r2SCAN run on CN3Nb4Ta4 (P3m1), neutral N_i center, simulation box of 48 atoms finished: largest shift of a host atom = 0.138 Å
WC run on InNiTiZn(110) slab (F-43m), d_slab = 6.6 Å finished: density of states within about 0.2 eV of the Fermi level = 0.773 states/eV per atom
r2SCAN run on BaFeMnP2, (100) slab, thickness of about 8 Å, with substitution of the outermost Mn by V (remark: doubtful) finished: work function = 3.53 eV
PET-OMAD-S (machine-learned potential) run on InNbTa (I4mm), neutral V_Ta center, 27-site supercell, all Δμ = 0 relative to the elemental phases finished: defect formation energy = 1.60 eV
r2SCAN run on YNi2CuGa4 (R-3m), (11-20) surface, 8.1 Å film finished: work function = 4.29 eV
PET-OMAD-S (machine-learned potential) run on InPd6Sn7 (Cm) finished: transverse speed of sound in a polycrystal = 1.749 km/s, elastic Debye temperature = 214.0 K
r2SCAN+rVV10 run on C2Co3O10Se2 (C2/m), neutral Co_Se center, simulation box of 34 atoms finished: net spin moment of the cell = 21.01 μB, largest spin moment on one atom = 2.639 μB
PBEsol run on AgScSe2 (R3m), S_Se center (6-fold site), sublattice concentration 1/14 finished: calculated widest gap near the Fermi level = 0.693 eV, calculated gap between filled and empty levels = 0.693 eV
HSE06 run on LaPtBi (P63mc), (11-20) surface, 4.7 Å film finished: electron affinity = 3.46 eV
r2SCAN run on GeNiSiY6 (P-6) finished: volume = 25.0 Å³/atom
r2SCAN run on Br4Cu2Zn (I-42m) finished: hole mass (harmonic mean over directions) = 1.185 m_e
LDA run on CoPdNi3 (R3m), (11-20) surface, 3.8 Å film finished: work function = 4.68 eV
HSE06 run on ordered Mg0.5Zn1.5SiO4 (Imm2), Li_Mg center, sublattice concentration 1/4 finished: calculated widest gap near the Fermi level = 3.909 eV, calculated gap between filled and empty levels = 0.109 eV, net spin moment of the cell = 1 μB, largest spin moment on one atom = 0.134 μB
PBEsol run on Cu3Ni4Ti(100) slab (I4/mmm), d_slab = 9.1 Å finished: work function = 4.63 eV
vdW-DF3-opt2 run on palladium silicide(111) slab (Fm-3m), d_slab = 13.1 Å (remark: doubtful: it includes the strain energy of another functional's geometry) finished: surface energy = 1.19 J/m2
PBEsol run on fluorite-type PtAl2 (Fm-3m), Mg substituting for Pt, 1 in 8 finished: density of states within about 0.4 eV of the Fermi level = 0.391 states/eV per atom
PBEsol run on Al5CoCu2NiRu (Amm2) finished: net moment = 0.01 μB/atom
HSE06 run on 1T-titanium disulfide (P-3m1), C_S center, sublattice concentration 1/18 finished: calculated widest gap near the Fermi level = 0.784 eV, calculated gap between filled and empty levels = 0.000 eV; vs observed: TiS2 (P-3m1): band gap 0.3 eV (give or take 0.1, an indirect gap, at an unstated temperature, by angle-resolved photoemission, on a nearly stoichiometric sample)
r2SCAN+D3(BJ)-ATM+SOC run on CaO4Ti2 (Cmcm), Sb_Ca center, sublattice concentration 1/6 (remark: doubtful: it includes the strain energy of another functional's geometry) finished: substitution energy = 7.51 eV
PET-OMat-S (machine-learned potential) run on Cr4Mo(100) slab (I4/m), d_slab = 12.9 Å finished: surface energy = 3.12 J/m2
r2SCAN run on Ca5Pd4Rh (P4/mmm) finished: density of states within about 0.2 eV of the Fermi level = 0.362 states/eV per atom
PBEsol run on Nb6PtW (I4/mmm) finished: energy of formation = -0.16 eV/atom
PBEsol run on CGeSi (Cm), neutral V_Si center (next to 2 C), 36-site supercell, all Δμ = 0 relative to the elemental phases finished: defect formation energy = 2.04 eV
PBEsol run on ordered Ba0.5Sr0.5PtGa(11-20) slab (P-3m1), d_slab = 6.5 Å finished: work function = 3.10 eV
PBEsol run on Ag2InSr5 (Fmmm), neutral V_In center, 32-site supercell, all Δμ = 0 relative to the elemental phases finished: defect formation energy = 1.52 eV
PBEsol run on LaPdSi (I4_1md) finished: density of states within about 0.4 eV of the Fermi level = 0.671 states/eV per atom
r2SCAN run on Co2Hf3Si4 (C2/m), (110) surface, 10.7 Å film finished: surface energy = 2.09 J/m2
PBEsol+DMFT run on nickel(II) telluride(100) slab (I4/m), d_slab = 9.0 Å finished: calculated band gap = 0.00 eV
HSE06 run on Y6TaO12 (R-3) finished: energy of formation = -3.47 eV/atom
PBEsol run on ordered NiGe0.5Si0.5 (P2_1/m) finished: density of states within about 0.2 eV of the Fermi level = 0.265 states/eV per atom
r2SCAN+SOC run on Au2Bi3 (P6_3/mmc), neutral H_i center, simulation box of 30 atoms finished: density of states within about 0.4 eV of the Fermi level = 0.400 states/eV per atom
r2SCAN+rVV10 run on Sn8Te5S3 (Cm) finished: mean distance from S to its 3 nearest neighbours = 2.653 Å, mean distance from Te to its 3 nearest neighbours = 2.972 Å